Within LDA, Hf2MoTiN2 (#38) is found to have a density of states within about 0.2 eV of the Fermi level of 0.544 states/eV per atom.
Within OFR2, W2TiMoSe8 (#156) (remark: doubtful: it includes the strain energy of another functional's geometry) is found to have a formation energy of -0.75 eV per atom.
Mg3ZnO4 (#129) (biaxially strained by -0.75% in the (001) plane) was studied in vdW-DF-cx, where its volume equals 9.6 Å³ per atom.
TaWVC3 (#146) was studied in r2SCAN, where its density of states within about 0.2 eV of the Fermi level equals 0.760 states/eV per atom, its Drude plasma energy (mean over directions) equals 4.524 eV, its Drude plasma energy (in the basal plane) equals 4.791 eV, its Drude plasma energy (along c) equals 3.937 eV, its resistivity times mean free path, ρλ (mean over directions) equals 8.304 10⁻¹⁶ Ω m² and its resistivity times mean free path, ρλ (in the basal plane) equals 7.417 10⁻¹⁶ Ω m².
La2PdCu (#225) was studied in r2SCAN+SOC, where its volume equals 24.5 Å³ per atom.
A15 Mo3Ge was studied in SCAN, where its volume equals 14.9 Å³ per atom.
Within PET-OMat-S (machine-learned potential), Hg5Se4Te (#160) (lattice fixed to that of Cd5Se4Te) (remark: without LO-TO splitting) is found to have a highest zone-center phonon of 169 cm⁻¹.
MgIn2SnAs4 (#121) (biaxially strained by +1% in the (001) plane) was studied in LDA, where its energy relative to the unstrained cell equals 1.105 meV/atom and its mean in-plane stress, positive in tension equals 0.672 GPa.
AuCu I (uniaxial [001] strain of -2.4%) was studied in N12, where its density of states within about 0.2 eV of the Fermi level equals 0.290 states/eV per atom.
Li3PSSe3 (#8) was studied in PET-OMat-S (machine-learned potential), where its formation energy equals -0.81 eV per atom.
Ga5N2Sb3 (Imm2) was studied in HSE06, where its formation energy equals -0.04 eV per atom.
hexagonal LiO (P63/mmc) (+1% biaxial strain in the (11-20) plane) was studied in HSE06, where its calculated smallest direct gap equals 4.378 eV. When unstrained LiO (P63/mmc) is measured, the optical gap is 3.0 eV (powder, 295 K, UV/Vis diffuse reflectance).
CsScS2 (#194) was studied in PET-OMAD-S+D3(BJ) (machine-learned potential), where its volume equals 23.7 Å³ per atom.
Eu6STe5 (#12) was studied in HSE06 (remark: doubtful: it includes the strain energy of another functional's geometry), where its formation energy equals -1.93 eV per atom.
TiNbRu6 (#123) was studied in r2SCAN, where its resistivity from phonons at 300 K (in the basal plane) equals 22.75 μΩ cm, its resistivity from phonons at 300 K (along c) equals 26.99 μΩ cm, its electron-phonon coupling constant λ equals 1.178 and its electrons' mean free path at 300 K equals 2.787 nm.
Within MACE-MPA-0 (machine-learned potential), TaVSn (#74) (remark: without LO-TO splitting) is found to have a highest zone-center phonon of 317 cm⁻¹.
Au2GeS3 (#9) was studied in SevenNet-0 (machine-learned potential) (remark: doubtful: it relaxed to a cell whose proportions differ from the given one's by over 8%), where its formation energy equals -0.12 eV per atom.
Within rVV10, GaS (#42) is found to have a volume of 22.6 Å³ per atom. Experiment gives GaS (P63/mmc) a volume of 21.57 Å³/atom (diffraction).
TiIrRhAl (#119) was studied in r2SCAN, where its density equals 10.87 g/cm³, its mean distance to the nearest neighbour equals 2.648 Å, its lattice constant a equals 4.123 Å, its lattice constant c equals 6.649 Å and its mean distance from the Al site to its 12 nearest neighbours equals 2.737 Å.
Within r2SCAN, Ba3Be3AsP2H3 (R3) is found to have a volume of 17.8 Å³ per atom.
ZnAg3 (#47) (lattice fixed to that of MgAg3) was studied in LDA, where its calculated band gap equals 0.00 eV.
Within SevenNet-l3i5 (machine-learned potential), HfV2C2 (#71) (remark: without LO-TO splitting) is found to have a highest zone-center phonon of 664 cm⁻¹.
V2CrMoPt8 (Fmmm) was studied in r2SCAN (remark: not the ground state; doubtful), where its density equals 17.05 g/cm³, its mean distance to the nearest neighbour equals 2.706 Å, its lattice constant a equals 5.489 Å, its lattice constant b equals 7.671 Å, its lattice constant c equals 16.75 Å and its mean distance from Mo to its 12 nearest neighbours equals 2.749 Å.
Ti2VC2 (#166) was studied in PET-OMat-S (machine-learned potential), where its lowest optical phonon at the zone centre (negative if imaginary) equals 183.7 cm⁻¹.